According to DFT-PBE, Li2GaBC2 (P-6m2) has a density of states within about 0.2 eV of the Fermi energy of 0.107 states/eV per atom.
At the MACE-MPA-0 (machine-learned potential) level, GaAlSb2 (P-4m2) (external pressure of 4 GPa) shows a cell volume per atom of 28.0 Å^3/atom.
At the r²SCAN+rVV10+SOC level, Hf3Ta3Al2C4 (P3m1) shows a computed E_gap of 0.00 eV.
At the DFT-PBEsol level, tetragonal PdO (P42/mmc) shows a cell volume per atom of 12.3 Å^3/atom. Experimentally, it has a volume of 12.23 Å³/atom (diffraction).
According to DFT (r2SCAN), Sc3AlN4 (Pm) has an isotropic aggregate V_S of 4.456 km s⁻¹ and a Debye temperature from elastic constants of 638.2 K.
According to revPBE, CaTa2O6 (P42/mnm) (under biaxial strain of +1.6% in the (100) plane) has a computed lowest direct band-gap energy E_dir of 2.521 eV.
According to hybrid DFT (HSE06), LaPtBi (F-43m) (lattice parameters set to LuPtBi values) has a computed E_gap of 0.81 eV.
At the SevenNet-l3i5+D3(BJ) (machine-learned potential) level, KLaSn2O6 (P4/mmm) (-1.5% strain applied along the [001] axis) shows a ΔE vs. the undeformed cell of 2.499 meV per atom and a uniaxial stress (+ tensile, − compressive) of -4.039 GPa.
At the DFT-PBE level, Ti3PtSi4 (P21/m) (+2.4% [100] uniaxial strain, lateral dimensions fixed) shows a ⟨d_NN⟩ of 2.501 Å, a distance from titanium to the closest atom in its first coordination shell of 2.513 Å and a longest Ti–neighbour distance in the first coordination sphere of 2.941 Å.
At the DFT (r2SCAN) level, Ni3Cu5 (P2/m) shows a computed E_gap of 0.00 eV.
At the DFT (r2SCAN) level, LiBiSe2 (P4mm) (remark: doubtful) shows a conduction-band effective mass of 0.15 m₀.
According to DFT (r2SCAN), ScCu2InO4 (C2/m) has a computed lowest direct band-gap energy E_dir of 1.590 eV.
According to DFT-PBEsol, LaGaAl2Sb4 (Cm) (remark: doubtful: it includes the strain energy of another functional's geometry) has an E_f of -0.21 eV per atom.
According to DFT-PBE, GeSiO4 (P2) (lattice parameters set to SnSiO4 values) has a hole effective mass (harmonic mean over directions) of 3.402 m₀.
At the DFT-PBEsol level, Ti2Ru4AgAl3 (P4mm) shows a cell volume per atom of 14.2 Å^3/atom.
At the DFT-PBEsol level, Heusler MnRu2Si (under biaxial strain of +1.5% in the (001) plane) shows a D_calc of 9.322 g/cm³, a ⟨d_NN⟩ of 2.546 Å, a distance from silicon to the closest atom in its first coordination shell of 2.546 Å, a longest Si–neighbour distance in the first coordination sphere of 2.546 Å and a perpendicular strain ε_⊥ along the (001) normal of -1.337 %.